Calculated properties

With DFT (PBE), we obtain for ordered Hf0.5Ti0.5O2 in P-4m2, tetragonal (remark: without LO-TO splitting) an ω_max(Γ) of 680 cm-1.

Calculations on Ti2CoCu in P4/mmm, tetragonal with EAM (force field) yield a wavenumber of the lowest-lying optical phonon at the Brillouin zone centre (negative if imaginary) of 38.46 cm-1.

With DFT (PBE), we obtain for ordered Zr0.25Hf0.75O2 in Pmm2, orthorhombic an atomic volume of 21.0 Å³ per atom.

Calculations on CdZn3S4 in P3m1 with DFT (PBEsol) yield an atomic volume of 20.5 Å³ per atom.

Calculations on a sheet of SnSeTe (on the lattice of MoSeTe) with DFT (PBE) (remark: doubtful) yield an electronic DOS in a window of about ±0.2 eV centered on the Fermi energy of 0.516 states/eV per atom.

Calculations on Au3Cu5Sb8 in P-3m1 with vdW-DF-cx yield a formation energy from the elements of 0.09 eV atom⁻¹.

With r2SCAN meta-GGA, we obtain for anatase-type SnO2 (-3% biaxial strain in the (100) plane) (remark: doubtful) a hole conductivity effective mass (directional harmonic mean) of 2.863 mₑ.

With SevenNet-l3i5 (machine-learned potential), we obtain for ordered PtGe0.375Si0.625 in Pm, monoclinic a formation energy from the elements of -0.62 eV atom⁻¹.

Measurements on unstrained Se (P3121) find a density of 4.82 g/cm³ (298 K). Measurements on unstrained Se (trigonal (A8), P3121) find a = 4.364, c = 4.959 Å. Calculations on Se in P3121 (-2% biaxial strain in the (0001) plane) with PBE+D3(BJ) yield a unit-cell edge length a of 3.978 Å, a c of 5.195 Å, a mass density of 5.525 g/cc, an average distance from each atom to its closest neighbor of 2.455 Å, a shortest Se–neighbor distance in the first coordination shell of 2.455 Å and a longest Se–neighbour distance in the first coordination sphere of 2.455 Å.

With MACE-MPA-0 (machine-learned potential), we obtain for Mn2Fe3Pt4Ni3 in Amm2, orthorhombic an arithmetic mean of the Voigt and Reuss shear moduli of 84.66 GPa, an E_VRH of 218.1 GPa, an isotropic Poisson ratio (VRH) of 0.288, a longitudinal wave velocity of the polycrystalline aggregate of 4.724 km s⁻¹, a polycrystalline transverse sound velocity of 2.577 km s⁻¹ and a ΘD (elastic) of 360.3 K.

Calculations on MgZn2O3 in P63mc, hexagonal with CHGNet 0.3.0 (machine-learned potential) yield an atomic volume of 12.3 Å³ per atom.

With DFT (PBE), we obtain for LaSb2As3 in P-6m2, hexagonal (+0.75% biaxial strain in the (10-10) plane) (remark: doubtful) an electronic DOS in a window of about ±0.2 eV centered on the Fermi energy of 0.336 states/eV per atom.

Experiment gives MoN (phase not stated) a formation enthalpy of -17 kcal/mol. Calculations on WC-type MoN in P-6m2, hexagonal with PET-OMat-S (machine-learned potential) yield a formation energy from the elements of -0.40 eV atom⁻¹.

Calculations on AsAlNSb in P3m1, trigonal with vdW-DF (remark: doubtful: it includes the strain energy of another functional's geometry) yield a formation energy from the elements of 0.30 eV atom⁻¹.

With DFT-LDA, we obtain for MnPt2Pd9 in P-3m1, trigonal (on the lattice of MnPt2Ni9) a magnetic moment per atom of 0.33 μ_B/atom.

With DFT (PBEsol), we obtain for a freestanding sheet of ordered Sb2S1.5Se0.5Te (-2.4% uniaxial strain in its plane, at right angles to a shortest lattice vector) (remark: doubtful) a CBM depth below vacuum of 4.50 eV.

Calculations on wurtzite ZnSe in P63mc (+2% biaxial strain in the (0001) plane) with DFT (PBEsol) yield a strain energy of 6.406 meV/atom and a mean in-plane stress (negative in compression) of 2.476 GPa.

With BLYP, we obtain for PtAuSn2 in P-3m1 an electronic DOS in a window of about ±0.2 eV centered on the Fermi energy of 0.443 states/eV per atom and a mean Fermi velocity ⟨vF⟩ of 7.118 10⁵ m/s.

With GW (G₀W₀@PBE), we obtain for MgZnCl4 in P2/m a calculated electronic band gap of 6.48 eV.

With r2SCAN meta-GGA, we obtain for SnSi2Ge3 in Imm2, orthorhombic (-1% uniaxial strain along [001]) a unit-cell edge length a of 4.057 Å, a b of 12.17 Å, a c of 5.679 Å, a mass density of 4.652 g/cc, an average distance from each atom to its closest neighbor of 2.428 Å and a shortest Sn–neighbor distance in the first coordination shell of 2.592 Å.

Calculations on Ta3SbO10 in Pm with DFT (PBE) yield a unit-cell edge length a of 3.882 Å, a b of 3.877 Å, a c of 13.15 Å, a mass density of 6.921 g/cc, an average distance from each atom to its closest neighbor of 1.943 Å and an angle β between the conventional lattice vectors a and c of 90.71 degrees.

Calculations on Th2P2SeS in P21/m (at 3 GPa) with SCAN yield an electronic DOS in a window of about ±0.4 eV centered on the Fermi energy of 0.234 states/eV per atom.

With MACE-MPA-0 (machine-learned potential), we obtain for Pt4Ni4Ge3V5 in Pm, monoclinic an arithmetic mean of the Voigt and Reuss shear moduli of 44.61 GPa, an E_VRH of 122.8 GPa, an isotropic Poisson ratio (VRH) of 0.376, a longitudinal wave velocity of the polycrystalline aggregate of 4.448 km s⁻¹, a polycrystalline transverse sound velocity of 1.981 km s⁻¹ and a ΘD (elastic) of 278.9 K.

In the lab, SiC (R3m) shows a volume of 10.36 Å³/atom (diffraction). With DFT (PBEsol), we obtain for rock salt SiC in Fm-3m, cubic an atomic volume of 8.2 Å³ per atom.